Crystal, Space group, System, observed, Functional, Remark, Result
ordered BeSiAs0.5P1.5, "C2, #5", -, -, r2SCANh, -, theoretical direct gap Eg^dir 1.87 eV; theoretical band gap with SOC 1.71 eV; density 2.93 g/cm3; signed distance to the hull of all other phases (positive above) 4 meV/atom
ordered Cd0.5Zn0.5Te, "I-42d, #122", -, -, HSE06, -, theoretical direct gap Eg^dir 1.88 eV
As9 Cl26 Sb1, "P1, #1", -, -, HSE06, -, theoretical direct gap Eg^dir 2.22 eV
dysprosium borate, "Pnma, #62", -, -, HSE06, 4f levels left out, theoretical direct gap Eg^dir 6.63 eV
C10 Ca1 Si10, "P3m1, #156", spin-restricted, -, HSE06, -, theoretical direct gap Eg^dir 2.65 eV; density 3.22 g/cm3
NaPaO3 (sodium protactinium oxide), "R-3c, #167", -, -, HSE06, -, theoretical direct gap Eg^dir 5.12 eV
Cs2 I4 Nd2 O6 Se1 Te1, "P1, #1", -, -, HSE06, 4f levels left out, theoretical direct gap Eg^dir 4.21 eV; theoretical band gap with SOC 3.87 eV
Cd1 Ge1 S2, "R-3m, #166", -, -, HSE06+D3, -, theoretical direct gap Eg^dir 1.90 eV; density 5.36 g/cm3; signed distance to the hull of all other phases (positive above) 102 meV/atom
MgAs2 (magnesium arsenide), "I4_122, #98", -, -, HSE06, -, theoretical direct gap Eg^dir 1.50 eV
palladium dioxide, "Pnnm, #58", -, -, HSE06, -, theoretical direct gap Eg^dir 1.89 eV
tritin tetroxide, "P2_1/c, #14", -, -, HSE06, -, theoretical direct gap Eg^dir 2.76 eV
MnTi2O5, C2/c, -, -, HSE06, -, theoretical direct gap Eg^dir 2.45 eV
TmAcSc2O6, Pmc21, -, -, r²SCAN, 4f levels left out, theoretical direct gap Eg^dir 4.80 eV
BeMnO3, R-3c, -, -, HSE06, -, theoretical direct gap Eg^dir 2.86 eV
Pr2FeAlN4 (praseodymium iron aluminum nitride), "P2_1/m, #11", -, -, HSE06, 4f levels left out, theoretical direct gap Eg^dir 1.38 eV
KPbAs (potassium lead arsenide), "Pnma, #62", -, -, r2SCAN+rVV10, -, theoretical direct gap Eg^dir 0.62 eV
BaCeSb2, R-3m, -, -, HSE06, -, theoretical direct gap Eg^dir 1.09 eV
As2 Ga3 Li1 Se2, "P-4m2, #115", -, -, HSE06, -, theoretical direct gap Eg^dir 1.72 eV
antimony(III) oxyfluoride, "P2_12_12_1, #19", -, -, HSE06, -, theoretical direct gap Eg^dir 4.90 eV
ordered Mg0.5Zn0.5O, "P3m1, #156", -, "Mg0.5Zn0.5O (alloy, P63mc): band gap 4.5 eV (film)", HSE06, -, theoretical direct gap Eg^dir 3.37 eV
CuMg4O5, I4/m, -, -, r2SCAN+U+rVV10, -, theoretical direct gap Eg^dir 1.10 eV
Pa3Rh3Sb4, R3m, -, -, HSE06, -, theoretical direct gap Eg^dir 0.72 eV; theoretical band gap with SOC 0.32 eV
NiMnF6 (nickel manganese fluoride), "R-3, #148", -, -, r2SCAN+U, -, theoretical direct gap Eg^dir 3.00 eV
sodium hafnate, "C2/m, #12", -, -, HSE06, -, theoretical direct gap Eg^dir 6.38 eV